DFT results

Cu2GaInSSe3 (P1, no. 1) by HISS (remark: without LO-TO splitting) => ω_max(Γ) 339 1/cm
Cd4SSe3 (R-3m, no. 166) by rev-vdW-DF2 (remark: doubtful: it includes the strain energy of another functional's geometry) => formation energy -0.51 eV per atom
Ga2O3 (Pbcn), -2% uniaxial strain along [001] by DFT-r2SCAN (remark: without LO-TO splitting) => ω_max(Γ) 763 1/cm [observed: unstrained Ga2O3 (beta, monoclinic, C2/m): highest zone-centre phonon 767.3 cm⁻¹ (293 K, polarized micro-Raman)]
LuNaS2 (R-3m, no. 166), (0001) plane strained biaxially by +1.5% by DFT-r2SCAN => E_strained − E_unstrained 4.013 meV/atom, mean in-plane stress σ∥ (positive = tensile) 1.947 GPa